We ran r2SCAN+rVV10 on (NH4)2HgCl4·H2O (#55) and found that its mean atomic volume is 12.2 Å³ per atom. As measured, it has a volume of 12.91 Å³/atom (299 K, diffraction).

We ran r2SCAN on Sc6Zn3Al intermetallic (#11) and found that its bare plasma frequency ωpl is 1.65 eV, its Fermi velocity vF (rms) is 1.70 ×10⁵ m/s, its λ × ρ0 is 33.6 ×10⁻¹⁶ Ω m², its minimum plasma frequency is 1.54 eV, its ħω_p (max) is 1.70 eV and its resistivity × MFP along the best axis is 31.4 ×10⁻¹⁶ Ω m².

When iron hafnium fluoride (Fe2HfF8) (#121) is calculated with r2SCAN+U shifted to the HSE06 gap, the direct-transition absorption onset at α = 1 × 10⁴ cm⁻¹ is 5.39 eV, the theoretical blueshift of the absorption onset from the bandgap is 1.20 eV, the direct-transition absorption onset at α = 10 × 10⁴ cm⁻¹ is 7.70 eV, the absorption coefficient at 589 nm from direct transitions is 0.00 per μm and the ideal solar cell efficiency η (thickness L = 0.5 μm, direct absorption) is 0.0 %.

When LaZrIr2Zn intermetallic (#119) is calculated with r2SCAN, the ε2 at 3 eV excluding the intraband (Drude) term is 17 and the ε2 at 5 eV excluding the intraband (Drude) term is 8.8.

When Zr2Cr2Si2C (#12) is calculated with r2SCAN, the second-order elastic constant C11 is 285 GPa, the second-order elastic constant C12 is 106 GPa, the second-order elastic constant C13 is 76.6 GPa, the second-order elastic constant C22 is 233 GPa, the second-order elastic constant C23 is 125 GPa and the second-order elastic constant C33 is 281 GPa.

When C13H14N3O4P (C2) is calculated with r2SCAN+rVV10, the number of electrons in occupied 2p states per O atom is 5.0, the occupied O 2p band center relative to the valence band maximum is -4.19 eV, the number of electrons in occupied 2p states per N atom is 3.6 and the occupied N 2p band center relative to the valence band maximum is -6.12 eV.

When thallium silver scandium chloride (TlAgScCl6) (#5) is calculated with r2SCAN+rVV10, the hole eff. mass (15° from [101]) is 2.9 mₑ, the hole eff. mass (17° from [10−1]) is 6.7 mₑ and the hole mass along the b-axis is 9.3 mₑ.

When ordered Hg0.5Cd0.5S (#33) is calculated with r2SCAN + SOC, the spin-orbit-induced spin splitting in the valence band is 0.00 meV, the k-linear spin-splitting coefficient of the valence band is 0.09 eV Å and the spin-orbit-induced spin splitting in the conduction band is 0.00 meV.